Calculated properties

rev-vdW-DF2 predicts that RuCrCl3Br3 (space group R3) has a ΔH_f of -0.86 eV/atom. In the lab, unstrained GaSe (P63/mmc) shows a smallest direct gap of 1.97 eV (powder, diffuse reflectance). PBE+D3(BJ) gives beta-gallium monoselenide (space group P6_3/mmc) (+2% (0001) biaxial strain, out-of-plane dimension fixed) a calculated E_g (direct) of 0.457 eV. r²SCAN gives BiAg2SrP (space group I4mm) a ΔH_f of -0.38 eV/atom. PBEsol predicts that GaInAs2 (space group P3m1) (biaxially strained by +0.8% in the (0001) plane) has an energy difference ΔE with respect to the unstrained lattice of 1.299 meV atom⁻¹ and an average in-plane stress (tensile positive) of 1.010 GPa. r²SCAN gives SnSiO4 (space group Cmmm) a calculated E_g of 2.58 eV. PBEsol gives ScSbSTe2 (space group Cm) a density ρ of 5.469 g/cm³, a mean NN distance of 2.745 Å, a length of lattice vector a of 19.91 Å, a unit-cell edge length b of 3.974 Å, a lattice parameter c of 7.031 Å and a lattice angle β of the conventional cell of 97.56 °. PBE predicts that Hg5Se2Te3 (space group Cm) has an atomic volume of 34.3 Å3/atom. WC predicts that NiPd3Ge4 (space group Pm) has a DOS near E_F (about ±0.2 eV) of 0.284 states/eV per atom. PBEsol predicts that In7AlP3Sb5 (space group P3m1) (+1.6% biaxial strain in the (0001) plane) has an atomic volume of 30.7 Å3/atom. PBEsol predicts that W2InCuO8 (space group P2) has a shortest center-to-vertex distance in the Cu coordination polyhedron of 2.063 Å and a maximum distance from Cu to its first-shell neighbors of 2.346 Å. PBEsol gives InSn (space group Pm-3m) a DOS near E_F (about ±0.2 eV) of 0.511 states/eV per atom, an avg. Fermi velocity v_F of 13.35 10⁵ m/s and an energy per atom referenced to the C2/m structure of 17.64 meV atom⁻¹. MS2 predicts that Cu2TeSe (space group P-6m2) (biaxially strained by -3% in the (0001) plane) has a DOS near E_F (about ±0.2 eV) of 0.536 states/eV per atom, an energy difference ΔE with respect to the unstrained lattice of 10.63 meV atom⁻¹ and an average in-plane stress (tensile positive) of -2.685 GPa.